Simulation summary

BaSi2 (space group No. 191), uniaxial strain ε = +0.5% along [11-20] by HSE06 → calculated bandgap 0.0 eV; vs observed: unstrained BaSi2 (orthorhombic): band gap = 1.3 eV (polycrystal, resistivity vs temperature)
AlBNAs (space group No. 160), (11-20) in-plane biaxial strain of -3% by LDA → calculated bandgap 0.0 eV
Pd2PtSn (space group No. 123) by MS-B86bl → calculated bandgap 0.0 eV
Ba2CaSe3 (space group No. 164), in the unit cell of Ba2CaS3 by DD-RSH-CAM → calculated bandgap 2.9 eV
MgZnO2 (space group R3m), +1.2% biaxial strain in the (10-10) plane by r²SCAN0 → calculated bandgap 4.4 eV; vs observed: MgZnO2 (alloy, P63mc): band gap = 4.5 eV (film)
Fe6Co4NiPd (space group No. 12) by HSE12s (remark: doubtful: the cell isn't fully relaxed) → calculated bandgap 0.0 eV
Al2Co (space group No. 123) by PBEsol → calculated bandgap 0.0 eV
Mg5CdZn2O8 (space group No. 123), 5 GPa by GW (G0W0 from r²SCAN) → calculated bandgap 2.8 eV
CsMgZn3As3 (space group No. 25), in the unit cell of CsCdZn3As3 by r²SCAN0 → calculated bandgap 1.9 eV
NbTi2AlB (space group No. 123), in the unit cell of HfTi2AlB by LDA → calculated bandgap 0.0 eV
MgMoSe4 (space group No. 15), (010) in-plane biaxial strain of -3% by HSE03 → calculated bandgap 0.0 eV
ordered CaSe0.75Te0.25 (space group No. 139) by HSE06 → calculated bandgap 2.8 eV
Rb3TeF (space group No. 221), (001) in-plane biaxial strain of +3% by mBJ → calculated bandgap 3.7 eV
CdPb3S3Se (space group No. 160), in the unit cell of CdHg3S3Se by HSE06 (remark: doubtful: a control may not isolate what it is meant to, or may not be quite as described) → calculated bandgap 0.7 eV
KInS2 (space group No. 156) by r²SCAN0 → calculated bandgap 3.5 eV
Ge3TeSe8 (space group No. 166) by HSE06 → calculated bandgap 0.0 eV